First-principles data

La2PtZnN (space group P4/mmm) by r²SCAN (remark: without LO-TO splitting) -> highest phonon wavenumber at q = 0 (without LO–TO splitting) 587 1/cm
AgAlTe2 (silver aluminium telluride) (space group Pmn21), (100) plane strained biaxially by -1.6% by PBEsol -> electronic density of states near the Fermi level (within about 0.2 eV) 0.043 states/eV per atom, E(ε) − E(0) 3.282 meV/atom, average of the two in-plane principal stresses (tension taken as positive) -1.062 GPa
MgPb5SSe5 (space group P2/m), (001) plane strained biaxially by +4.5%, remaining dimensions unchanged by PBEsol -> frequency of the lowest Γ-point optical mode (negative values denote imaginary frequencies) -31.85 1/cm
BaAl2S4 (barium thioaluminate) (space group Cccm) by PBEsol -> electron band mass 0.74 m_0
anatase titania by PBEsol (remark: doubtful: two programs disagree under PBEsol) -> lattice thermal conductivity parallel to c (300 K) 5.418 W/(m K); vs measured: TiO2 (I41/amd): thermal conductivity = 4.3 W/(m K) (film, 345 nm, along c, 295 K, time-domain thermoreflectance)
MnCoRuSn (space group Pmmm) by r²SCAN -> formation energy per atom -0.09 eV/atom
GaPO4 (space group F-43m) by PBEsol -> total (electronic + ionic) dielectric constant 4.2; vs measured: GaPO4 (α, P3121): static permittivity = 6.1 (single crystal, along a, 298 K)
NaGaSi (space group P4/nmm) by MS2 (remark: doubtful) -> electronic density of states near the Fermi level (within about 0.2 eV) 0.112 states/eV per atom
FePt2Pd (space group P4/mmm) by r²SCAN (remark: not the ground state; without LO-TO splitting) -> highest phonon wavenumber at q = 0 (without LO–TO splitting) 260 1/cm
SrCd2Ga2 (space group I4/mmm) by r²SCAN -> intrinsic resistivity at 300 K 11.8 μΩ-cm
CdHg2ZnS4 (space group Cm), -0.5% uniaxial strain along [100] by LDA -> mean atomic volume 23.2 Å^3/atom
HfNb2C (space group Cmmm) by MACE-MPA-0 (machine-learned potential) (remark: without LO-TO splitting) -> highest phonon wavenumber at q = 0 (without LO–TO splitting) 561 1/cm
Ge8SSe3Te4 (space group R-3m) by GAM -> electron band mass 0.15 m_0
Li2SnGeSe3S (space group Cm), -1.6% biaxial strain in the (100) plane by SevenNet-0 (machine-learned potential) -> E(ε) − E(0) 2.059 meV/atom, average of the two in-plane principal stresses (tension taken as positive) -0.837 GPa
Y6SbO12 (space group R-3) by HSE06 -> electronic density of states near the Fermi level (within about 0.4 eV) 0.438 states/eV per atom
BeZn2S3 (space group Imm2), P = 9 GPa by LDA -> total (electronic + ionic) dielectric constant 7.9
OsGe (space group P213) by HSE06 -> calculated Eg (direct) 0.993 eV
CsScS2O8 (space group P-3m1) by r2SCAN+D3(BJ)-ATM (remark: without LO-TO splitting) -> highest phonon wavenumber at q = 0 (without LO–TO splitting) 1293 1/cm
Rh3CuAl2 (space group P4/mmm) by HSE06 -> calculated bandgap 0.00 eV
Ca3SeC3 (space group Cmmm) by PET-MAD-S 1.6+D3(BJ) (machine-learned potential) (remark: without LO-TO splitting) -> highest phonon wavenumber at q = 0 (without LO–TO splitting) 1702 1/cm
LaNiPdAs2 (space group I-4m2), +0.5% biaxial strain in the (110) plane by PBEsol -> electronic density of states near the Fermi level (within about 0.2 eV) 0.389 states/eV per atom, E(ε) − E(0) 0.431 meV/atom, average of the two in-plane principal stresses (tension taken as positive) 0.769 GPa
WVSe3Te (space group P3m1), in the unit cell of WMoSe3Te by r2SCAN+rVV10 -> electronic density of states near the Fermi level (within about 0.4 eV) 0.237 states/eV per atom, spin polarisation of the electronic states near the Fermi level -19.80 %, maximum local spin moment 1.140 μ_B
MgCdZn2Se2S2 (space group C2) by BLYP -> mean atomic volume 24.9 Å^3/atom
Nb2GaC (space group R3m) by WC -> electronic density of states near the Fermi level (within about 0.2 eV) 0.390 states/eV per atom, mean Fermi speed 4.802 10⁵ m/s
Hf2NbRu2Cu (space group P4mm) by PBEsol -> frequency of the lowest Γ-point optical mode (negative values denote imaginary frequencies) 72.77 1/cm, ρab (phonon-limited, 300 K) 33.14 μΩ-cm, phonon contribution to the c-axis resistivity at room temperature 63.85 μΩ-cm, electron-phonon coupling constant λ 0.324, 300 K electron mean free path 10.75 nm
ordered TiSe1.75S0.25 (space group Cm) by rVV10 -> mean atomic volume 22.6 Å^3/atom
Ti6PdSn (space group Pm-3) by PET-OMAD-S (machine-learned potential) -> VRH shear modulus G 55.08 GPa, isotropic Young's modulus in the Voigt–Reuss–Hill (VRH) scheme 143.8 GPa, elastic constant C11 208.1 GPa, elastic constant C12 80.57 GPa, elastic constant C44 49.94 GPa, VRH Poisson's ratio 0.305
Rb2InLaS4 (space group P2/m) by LDA -> electron band mass 0.22 m_0
Nb4Al3 (space group P6/mmm) by TM -> mean atomic volume 16.6 Å^3/atom
gamma'-MoC (space group P63/mmc), at 12 GPa by r²SCAN -> electronic density of states near the Fermi level (within about 0.2 eV) 0.325 states/eV per atom
RuPt2 (space group I4/mmm) by PBEsol -> mean atomic volume 14.4 Å^3/atom
Al6N2P3As (space group P3m1) by WC -> mean atomic volume 17.2 Å^3/atom